* Si5C3 (space group P-43m), Mn on the Si site (next to 4 Si), substitution level 1/20: LAK (remark: doubtful: it includes the strain energy of another functional's geometry) substitution energy 2.95 eV
* WMoS3Te (space group P3m1), Se substituting for S (site 5 of 6), 1 in 18: optB88-vdW (remark: doubtful: it includes the strain energy of another functional's geometry) substitution energy 0.49 eV
* TiNbSi2 (space group Immm), under +0.5% of biaxial strain in the (001) plane (on the ordered crystal's own axes): rSCAN density of states within about 0.4 eV of the Fermi energy 0.466 states/eV per atom
* RuCuAl (space group F-43m), Zn on the Al site, substitution level 1/8: AM05 (remark: doubtful: the moment doesn't fit the electron count, so bands are partly filled on this k-mesh) theoretical energy of the lowest unoccupied state relative to the highest occupied state 0.000 eV
* BaSr2Zr2SnO9 (space group Cmmm): DFT-r2SCAN average electron effective mass 0.88 m₀
* beta-PbO (space group Pbcm), sheet, 2 layers: HSEsol ionization energy 5.39 eV
* alpha-Ta2C (space group P-3m1), neutral C monovacancy, C-rich chemical potentials, 27 atoms per supercell, biaxial ε∥ = -1.5% in (0001): DFT-r2SCAN (remark: doubtful: it includes the strain energy of another functional's geometry) energy of formation 3.09 eV
* rock salt ZnO: DFT (LDA) volume per atom 9.3 Å³ per atom [expt.: ZnO (P63mc): volume 11.90 Å³/atom (293 K, diffraction)]
* MgPb, (100)-oriented film, ca. 11 Å thick, in the ordered crystal's own setting, outermost Mg sites occupied by In: DFT-PBEsol density of states within about 0.2 eV of the Fermi energy 0.427 states/eV per atom
* Sc2InGaO6 (space group R3): DFT-PBEsol bulk modulus K 185 GPa
* TaWS4 (space group Cm), free-standing 2D crystal, 1-layer: PBE+D3(BJ) work function φ 5.84 eV
* MgZnO2 (space group Cm), neutral Mg monovacancy (site 2 of 3), 36-atom host supercell: DFT-PBEsol total magnetic moment per cell 2 μ_B, maximum spin magnetic moment on a single atom 0.283 μ_B